{"compound": "ZrSeTe", "system": "2D slab, uniaxial strain of +1% in the sheet plane, transverse to the shortest primitive vector", "method": "GGA-PBEsol", "near-Fermi-level density of states (DOS, window half-width ≈ 0.2 eV) [states/eV per atom]": 0.261, "E_strained − E_unstrained [meV per atom]": 0.213, "uniaxial stress (tension positive) [N/m]": 0.424}
{"compound": "orthorhombic Zr₂TiSiO₈", "space_group": "Cmm2", "method": "GGA-PBE", "remark": "without LO-TO splitting", "highest phonon wavenumber at q = 0 (without LO–TO splitting) [cm⁻¹]": 789}
{"compound": "tetragonal PbTi₂SnO₆", "space_group": "P4/mmm", "method": "GGA-PBEsol", "remark": "without LO-TO splitting", "highest phonon wavenumber at q = 0 (without LO–TO splitting) [cm⁻¹]": 772}
{"compound": "monoclinic Ti₄CN₃", "space_group": "C2/m", "system": "under biaxial strain of +1.2% in the (001) plane", "method": "PET-OMat-S (machine-learned potential)", "E_strained − E_unstrained [meV per atom]": 4.644, "direction-averaged in-plane stress σip (positive for tension) [GPa]": 6.241}
{"compound": "wurtzite gallium phosphide", "space_group": "P6₃mc", "method": "GGA-PBE", "calculated minimum vertical band gap [eV]": 1.271, "experiment": "GaP (wurtzite, P63mc): band gap 2.13 eV (nanostructure, 4 K)"}
{"compound": "hexagonal ordered GaTe₀.₅Se₀.₅", "space_group": "P6̄m2", "method": "rev-vdW-DF2", "enthalpy of formation [eV per atom]": -0.4}
{"compound": "hexagonal RhCuAl₆", "space_group": "P6̄m2", "system": "at a pressure of 2.5 GPa", "method": "RPBE", "near-Fermi-level density of states (DOS, window half-width ≈ 0.2 eV) [states/eV per atom]": 0.355}
{"compound": "cubic Fe₂₀Pd₃As₆", "space_group": "Fm3̄m", "method": "GGA-PBE", "volume [A^3/atom]": 13}
{"compound": "monoclinic BiSbSeTe₂", "space_group": "Cm", "system": "under biaxial strain of -1% in the (001) plane", "method": "PBE+D3(BJ)", "E_strained − E_unstrained [meV per atom]": 1.132, "direction-averaged in-plane stress σip (positive for tension) [GPa]": -0.590}
{"compound": "cubic Fe₆AlBiN₂", "space_group": "Fm3̄m", "method": "GGA-PBE", "enthalpy of formation [eV per atom]": 0.0}
{"compound": "trigonal ordered Ga₀.₅Al₀.₅P₀.₅Sb₀.₅", "space_group": "P3m1", "method": "LDA", "remark": "doubtful: the gap is so narrow that the bands may be inverted", "electron effective mass m* [m₀]": 0.19}
{"compound": "MoSTe", "system": "sheet, +3% biaxial strain in its plane", "method": "SCAN", "E_strained − E_unstrained [meV per atom]": 24.19, "average in-plane stress σ2D (+ tensile, − compressive) [N/m]": 3.733}
{"compound": "WMo2", "space_group": "P-3m1", "system": "+3% uniaxial strain along [0001]", "method": "r²SCAN", "remark": "without LO-TO splitting", "highest phonon wavenumber at q = 0 (without LO–TO splitting) [cm⁻¹]": 241}
{"compound": "monoclinic ordered Ga₀.₅Al₀.₅N", "space_group": "Cm", "system": "under biaxial strain of -3.6% in the (100) plane", "method": "GGA-PBE", "volume [A^3/atom]": 11}
{"compound": "Ca2Pb3Sn3", "space_group": "P-4m2", "system": "+0.75% biaxial strain in the (001) plane", "method": "GGA-PBEsol", "cell length a [Å]": 4.829, "unit cell dimension c [Å]": 9.442, "ρ_calc [g/cm³]": 7.979, "mean nearest-neighbour distance [Å]": 3.365, "minimum first-shell coordination distance d_min of Sn [Å]": 3.353, "longest Sn bond length in the first coordination shell [Å]": 3.415}
{"compound": "trigonal NbW₂MoTe₈", "space_group": "P3m1", "system": "at a pressure of 4 GPa", "method": "LDA", "near-Fermi-level density of states (DOS, window half-width ≈ 0.4 eV) [states/eV per atom]": 0.269}